Computed values

LDA predicts that h-BN [P63/mmc] has an atomic volume of 8.6 Å³/atom. In the lab, it shows a volume of 9.04 Å³/atom (diffraction).
PBE gives orthorhombic MgSiN2 (-2% uniaxial strain parallel to [100]) an atomic volume of 10.7 Å³/atom.
PBEsol gives ZrPd6Ge3Si3 [P-6m2] an atomic volume of 15.5 Å³/atom.
r²SCAN gives the hafnium titanium oxide HfTiO4 [I41md] (pressurized to 15 GPa) an atomic volume of 10.8 Å³/atom.
PET-OMat-S (machine-learned potential) gives Cd6SeS2Te3 [P31m] an atomic volume of 31.7 Å³/atom.
PBEsol predicts that the zinc sulfide ZnS [R3m] (pressurized to 12 GPa) has an atomic volume of 17.1 Å³/atom. In the lab, ZnS (15-layer polytype, R3m) at ambient pressure shows a volume of 19.85 Å³/atom (diffraction).
PBEsol gives L10 PdFe (antiferromagnetic order between adjacent (100) planes) an atomic volume of 13.1 Å³/atom.
r²SCAN+rVV10 predicts that cubic BaPbO3 [Pm-3m] has an atomic volume of 15.9 Å³/atom. As measured, BaPbO3 (C2/m) has a volume of 15.47 Å³/atom (diffraction).
PBEsol gives FePdNi6 [P4/mmm] (+3% biaxial strain in the (001) plane) an atomic volume of 11.3 Å³/atom.
PET-OMAD-S (machine-learned potential) predicts that GeSi4C5 [P3m1] has an atomic volume of 10.7 Å³/atom.
r²SCAN gives Fe7Ru [P-6m2] (at 4 GPa) an atomic volume of 10.3 Å³/atom.
PBE predicts that Sr2TeCl2 [Ibam] has an atomic volume of 40.7 Å³/atom.
PBE predicts that wurtzite MgO [P63mc] has an atomic volume of 12.1 Å³/atom. When MgO (Fm-3m) is measured, the volume is 9.35 Å³/atom (300 K, diffraction).
PBE gives the strontium aluminum tantalum oxide Sr2AlTaO6 [P4/mmm] ((001) in-plane biaxial strain of +0.5%) an atomic volume of 12.5 Å³/atom.
MACE-MPA-0 (machine-learned potential) gives Li2BiSbO6 [R3] an atomic volume of 12.4 Å³/atom.
MACE-MPA-0 (machine-learned potential) predicts that the bismuth oxide Bi2O3 [P-4b2] has an atomic volume of 18.9 Å³/atom. Experimentally, it has a volume of 16.88 Å³/atom (diffraction).